{"compound": "CuHf2Zr2", "space_group": "I4/mmm", "system": "spin polarization neglected", "method": "PBE", "calculated Eg [eV]": 0.00}
{"compound": "Ra3Ba5Pb4", "space_group": "P-3m1", "method": "HSE06", "calculated Eg [eV]": 0.00}
{"compound": "Cl3In6Rh", "space_group": "R-3c", "method": "HSE06", "calculated Eg [eV]": 0.00}
{"compound": "HIO3", "space_group": "P212121", "method": "HSE06", "calculated Eg [eV]": 4.53}
{"compound": "B2Fe2Ti", "space_group": "Pmm2", "method": "r2SCAN", "calculated Eg [eV]": 0.00}
{"compound": "BiIRa2", "space_group": "I4_1/amd", "method": "HSE06", "calculated Eg [eV]": 1.01}
{"compound": "AlBe2FO7Si2", "space_group": "P312", "method": "r2SCAN", "calculated Eg [eV]": 6.94}
{"compound": "Hf4O13Ta2", "space_group": "C2", "method": "HSE06", "calculated Eg [eV]": 5.11}
{"compound": "KNa3P6", "space_group": "Fmm2", "method": "r²SCAN+rVV10", "calculated Eg [eV]": 0.51}
{"compound": "Cs5CuN2", "space_group": "Cmcm", "method": "r²SCAN+rVV10", "calculated Eg [eV]": 0.00}
{"compound": "LiNO3", "space_group": "R-3c", "method": "r²SCANh", "calculated Eg [eV]": 4.78}
{"compound": "B6Lu2Y", "space_group": "P6/mmm", "method": "r2SCAN", "calculated Eg [eV]": 0.00}
{"compound": "MnSiP2", "space_group": "I-42d", "method": "HSE06", "calculated Eg [eV]": 2.17}
{"compound": "C11b NbSi2", "method": "PBE", "calculated Eg [eV]": 0.00, "experiment": "NbSi2 (phase not stated): band gap 0 eV (metallic, no gap)"}
{"compound": "LiCoN", "space_group": "Pnma", "method": "r²SCAN+rVV10", "calculated Eg [eV]": 0.18}
{"compound": "F2NZr2", "space_group": "P-3m1", "method": "r²SCAN+rVV10", "calculated Eg [eV]": 0.00}
{"compound": "At4InK", "space_group": "I4_1/a", "method": "r2SCAN", "calculated Eg [eV]": 1.60}
{"compound": "LaNi5Sn", "space_group": "P63/mmc", "method": "r2SCAN", "calculated Eg [eV]": 0.00}
{"compound": "Fe3Na7O4S4", "space_group": "P-4", "method": "r2SCAN", "calculated Eg [eV]": 1.41}
{"compound": "PdRb2S6", "space_group": "I4/m", "method": "HSE06", "calculated Eg [eV]": 2.18}
{"compound": "Cs2Pb2S3", "space_group": "C2", "method": "HSE06", "calculated Eg [eV]": 2.17}
{"compound": "CuMnO6Te", "space_group": "P1", "method": "r²SCAN+U", "calculated Eg [eV]": 0.97}
{"compound": "As2CsFe2", "space_group": "I4/mmm", "method": "HSE06", "calculated Eg [eV]": 0.00, "experiment": "band gap 0 eV (a metal, no gap)"}
{"compound": "NaLaTe4", "space_group": "P4/nbm", "method": "r2SCAN", "calculated Eg [eV]": 0.64}